Calculated properties

When As2S3 (Pnma) is calculated with vdW-DF-cx, the calculated band gap is 1.09 eV. In experiments on As2S3 (monoclinic alpha (orpiment), P21/c), the band gap is 2.7 eV (optical absorption).